DFT results

## BaSrZrMnO6 in Pmmm
DFT-PBEsol results
remark: not the ground state
theoretical E_g: 0.00 eV

## orthorhombic tungsten chromium molybdenum oxide W₂CrMoO₁₂ in No. 25
DFT-PBEsol results
remark: doubtful
theoretical E_g: 1.11 eV

## Mo in Im-3m, (110) surface, 13.4 Å film
revPBE results
theoretical E_g: 0.00 eV
experimental value: bulk Mo (Im-3m): band gap 0 eV (a metal, no gap)

## aluminum, (001) surface plane, 22.2 Å film
DFT-PBE results
theoretical E_g: 0.00 eV
experimental value: bulk Al (Fm-3m): band gap 0 eV (a metal, no gap)

## antimony trisulfide, two-dimensional (2D) nanosheet
HSE06@PBE results
theoretical E_g: 1.84 eV

## orthorhombic As₃Ga₅P₂ in No. 44, (100) surface plane, 5.9 Å film
HSE06@PBE results
theoretical E_g: 0.82 eV
experimental value: bulk GaAs0.6P0.4 (alloy, F-43m): band gap 1.91 eV (300 K)

## orthorhombic hafnium zirconium tin sulfide HfZrSn₂S₈ in No. 21
DFT-r2SCAN results
theoretical E_g: 1.15 eV

## In2GaP3 in P3m1, (11-20) surface, 8.1 Å film
PBE0@PBE results
theoretical E_g: 2.64 eV

## orthorhombic antimony selenide in No. 62, two-dimensional (2D) nanosheet, 2 layers
HSE06@PBE results
theoretical E_g: 1.21 eV
experimental value: bulk Sb2Se3 (orthorhombic, Pnma): band gap 1.2 eV (0 K, approximate)

## zinc germanium arsenide, slab cut parallel to the (110) plane, about 8 Å thick, with Bi for the outermost As
DFT (LDA) results
remark: doubtful: the gap is so narrow that the bands may be crossed or inverted
theoretical E_g: 0.05 eV

## trigonal magnesium cadmium selenide MgCdSe₂ in No. 156
HSE06@PBE results
theoretical E_g: 2.11 eV

## H-LaBO3 in P21/m
HSE06+D3(BJ) results
theoretical E_g: 6.26 eV

## Sn3SiC4 in P-43m
DFT-PBEsol results
theoretical E_g: 1.62 eV

## rhombohedral sodium niobate in No. 161
HSE06@PBE results
theoretical E_g: 4.57 eV
experimental value: NaNbO3 (perovskite, Pbcm): band gap 3.3 eV

## orthorhombic yttrium aluminum nitride YAl₂N₃ in No. 36, (110) surface plane, 5.0 Å film
DFT-PBEsol results
theoretical E_g: 1.76 eV

## orthorhombic tungsten molybdenum oxide WMoO₆ in No. 26
HSE06@PBE results
theoretical E_g: 2.96 eV